First-principles data

Compound; Symmetry; System; Functional; Result; measured
Pb2SnTiO6; I4/m; -1% biaxial strain in the (100) plane; PET-MAD-S 1.6 (machine-learned potential); V/N 12.7 A^3/atom; -
ordered Ni₂In₁.₅Al₁.₅; No. 10; ε_[100] = +2.4%, uniaxial; MACE-MPA-0 (machine-learned potential); "energy difference ΔE with respect to the unstrained lattice 5.162 meV atom⁻¹; uniaxial stress (+ tensile, − compressive) 4.115 GPa"; -
LaYNb₂O₈ (lanthanum yttrium niobium oxide); No. 3; -; DFT (r2SCAN); mh* (harmonic average over directions) 1.952 m_0; -
TaNbN2; P3m1; -; PET-MAD-S 1.6 (machine-learned potential); formation enthalpy -0.93 eV atom⁻¹; -
intermetallic Ta₄Co₇Ag; No. 12; -; EAM (force field); lowest Γ-point phonon frequency excluding acoustic modes (imaginary reported as negative) -66.14 cm^-1; -
tetragonal LaC2; I4/mmm; -; DFT (PBEsol); V/N 16.5 A^3/atom; volume = 16.95 Å³/atom (diffraction)
K₃SbTe₄; No. 217; -; DFT (PBEsol); "density 4.198 g/cm³; avg. NN distance rNN 3.013 Å; a-axis length 8.401 Å; average first-shell bond length around the Te site 2.754 Å"; -
vanadium monocarbide; No. 194; NiAs-type starting geometry; DFT (LDA); formation enthalpy -0.27 eV atom⁻¹; VC (NaCl type, Fm-3m): formation enthalpy = -102.6 kJ/mol
Mn₂RuCoGe₂ (manganese ruthenium cobalt germanide); No. 187; -; DFT (r2SCAN); "N(E) within ~0.2 eV of EF 0.559 states/eV per atom; DOS spin polarization near EF 3.54 %; largest atomic spin magnetic moment 3.419 μ_B"; -
GeSiO4; P21; -1.5% biaxial strain in the (001) plane, other dimensions held; HSE06@PBE; calculated bandgap energy 6.11 eV; -
RuTiSrBaO₆; No. 99; -; DFT (PBE); V/N 12.7 A^3/atom; -
ordered Ga₀.₇₅Al₀.₂₅P; No. 38; 4.5 GPa; SevenNet-l3i5 (machine-learned potential); V/N 19.8 A^3/atom; -